Simulation summary

formula  symmetry  measured  theory  remark  result
Fe3 Nb4 (10$\bar{1}$1) surface  P6/mmm  -  r2SCAN  -  workfunction 3.53 eV
Ni2SnO4  Fd-3m  -  r²SCAN+U  -  largest local moment 1.70 Bohr magnetons; saturation magnetic polarisation J$_s$ 0.00 T; energy change from FM to the most stable non-FM ordering -4 meV per magnetic atom
Co1 Mn6 Ru1  Cmmm  -  r²SCAN+DMFT at 600 K with a fixed double counting, paramagnetic  -  DMFT spectral gap in the paramagnetic state 0.0 eV; largest single-axis instantaneous local moment from dynamical mean-field theory 3.30 Bohr magnetons; maximum persistent local magnetic moment along one axis in the paramagnetic state (DMFT) 2.95 Bohr magnetons
As2 In2 Te5  P$\bar{3}$m1  -  vdW-DF-cx  -  volume per atom 28.4 Å³ per atom
Cu1 O1 Ti3  Cmcm  -  derived from VASP (r²SCAN) and from the RPA on formation and cohesion (on r²SCAN's orbitals)  -  RPA correction to the DFT formation energy 0.063 eV atom⁻¹
As1 Sb3 Te3  P2$_1$/m  -  r²SCAN+rVV10  -  volumetric mass density 6.23 g/cc; energy relative to competing phases 59 meV atom⁻¹; cohesive energy (E$_{coh}$) 2.74 eV atom⁻¹; D(E$_F$) 0.17 per eV per atom
As4 Ni4 Y3  Immm  -  r2SCAN  -  volume per atom 16.5 Å³ per atom
Ge3Te2Se  P-3m1  -  r²SCAN+rVV10  -  volumetric mass density 6.21 g/cc; energy relative to competing phases 64 meV atom⁻¹; cohesive energy (E$_{coh}$) 3.38 eV atom⁻¹
trigonal YOF  -  band gap 7.2 eV (powder)  r2SCAN  -  calculated E$_{gap}$ 5.49 eV
Li2SrSiO4  P3121  -  diffusion Monte Carlo on cohesion (with LDA's fixed nodes, against r²SCAN)  -  change in cohesive energy on going from DFT to diffusion QMC 0.02 eV atom⁻¹
Cl6 Mg2 Pb1  P$\bar{3}$1m  -  r2SCAN  -  electronic part of the relative permittivity (ε$_{el}$) 3.29; frequency of the softest optical mode at the Brillouin-zone center 49 1/cm; highest phonon frequency at Γ with the non-analytical term correction 360 1/cm
Ca1 N10 Si7  Pc  -  G0W0 with the Bethe-Salpeter equation (from r²SCAN)  estimated for the indirect exciton, with the direct one at 5.42 eV  calculated optical bandgap at the G0W0/BSE level 5.28 eV
Mn4 P3 Zr2  Amm2  -  r2SCAN  -  modulus of rigidity (G) 83 GPa; Young's modulus of elasticity 206 GPa
Co1 In2 O4  Fd$\bar{3}$m  -  r²SCAN+U  -  heat of formation -1.71 eV atom⁻¹
Ba3 Cl4 F4 Pb1  P4mm  -  G0W0 from HSE06  -  smallest direct quasiparticle gap from G0W0 on top of HSE06 8.05 eV; E$_g$^dir − E$_g$ (HSE06+G0W0) 0.11 eV
Fe1 P1 Sc1  Pnma  -  r2SCAN  -  volume per atom 14.4 Å³ per atom
Al1 Ca1 H1 Si1  P3m1  -  r2SCAN  -  net spin moment 0.00 μB per atom
CoAsS  Pmn21  -  r2SCAN  -  bulk modulus B$_0$ 141 GPa
ZnAl$_2$O$_4$ spinel  -  linear thermal expansion coefficient 8.7 10⁻⁶/K (spinel, listed for 800 °C), Grüneisen parameter 1.39 (spinel, powder, X-ray diffraction), linear thermal expansion coefficient 8.72 10⁻⁶/K (spinel)  a learned potential, quasi-harmonic to first order, on a structure that the potential relaxed and DFT didn't  -  MLIP-predicted CLTE at T = 300 K, averaged over the three axes 5.3 10⁻⁶/K; mean linear thermal expansion coefficient from 300 to 1000 K predicted by a machine-learning potential 7.2 10⁻⁶/K; MLIP-predicted mode-averaged Gruneisen parameter at T = 300 K 1.15; thermal pressure coefficient at 300 K from a machine-learning potential 3.39 MPa/K; axial thermal expansivity along a at T = 300 K using a machine-learned force field 5.3 10⁻⁶/K; coefficient of thermal expansion in the b direction at 300 K calculated with a machine learning interatomic potential 5.3 10⁻⁶/K
Mn1 Ru3  P6$_3$/mmc  -  r2SCAN  -  modulus of rigidity (G) 132 GPa; Young's modulus of elasticity 333 GPa
Al5 Ni2 Zr1  I4/mmm  -  r2SCAN  -  heat of formation -0.62 eV atom⁻¹
Al2 N3 Zr5 (01$\bar{1}$8) surface  R$\bar{3}$m  -  r2SCAN  -  workfunction 3.21 eV
orthorhombic CrVO$_4$  -  optical gap 2.62 eV (from a Tauc plot for direct transitions, at room temperature, by optical absorption, on a pressed polycrystalline pellet)  r²SCANh  -  energy gap at the r²SCANh level 3.26 eV; r²SCANh direct–fundamental gap difference 0.24 eV
MgSb2O6  P42/mnm  formation enthalpy -1733 kJ/mol (at 298 K, from the Gibbs energy and entropy)  the RPA on formation and cohesion (on r²SCAN's orbitals)  -  compound formation energy from RPA total energies -1.98 eV atom⁻¹; atomisation energy per atom within the random phase approximation (RPA) 4.37 eV atom⁻¹
F6 Ir1 Li2  P$\bar{3}$1m  -  r2SCAN  -  heat of formation -2.39 eV atom⁻¹
Li1 Mg1 N1  Pnma  Li1 Mg1 N1 (alloy, Fm-3m): band gap 3.3 eV  HSE06  -  calculated smallest valence-to-conduction band separation at the same k-point 3.48 eV
chalcopyrite AgGaSe$_2$  -  bulk modulus 54.8 GPa (chalcopyrite)  the RPA on the bulk modulus (on r²SCAN's orbitals)  -  B$_0$ (RPA) 60.1 GPa
In1 K1 Te2  I4/mcm  -  HSE06  -  calculated smallest valence-to-conduction band separation at the same k-point 2.07 eV; volumetric mass density 4.79 g/cc; energy relative to competing phases -64 meV atom⁻¹
RbSn3As3  Pnma  -  r²SCAN+rVV10  -  modulus of rigidity (G) 17 GPa; Young's modulus of elasticity 42 GPa
Cl2 Li1 O4 Sb3  Amm2  -  HSE06  -  calculated E$_{gap}$ 2.91 eV
Si1 Sn1 Te3  P$\bar{3}$1m  -  r²SCAN+rVV10  -  heat of formation -0.19 eV atom⁻¹
Fe1 Ge2 Mn3  Ibam  -  PBEsol+DMFT at 600 K with a fixed double counting  -  magnetic-ion character at the poorer band edge in DMFT, set to 0 if gapless or if a wide band determines the gap 0.00 %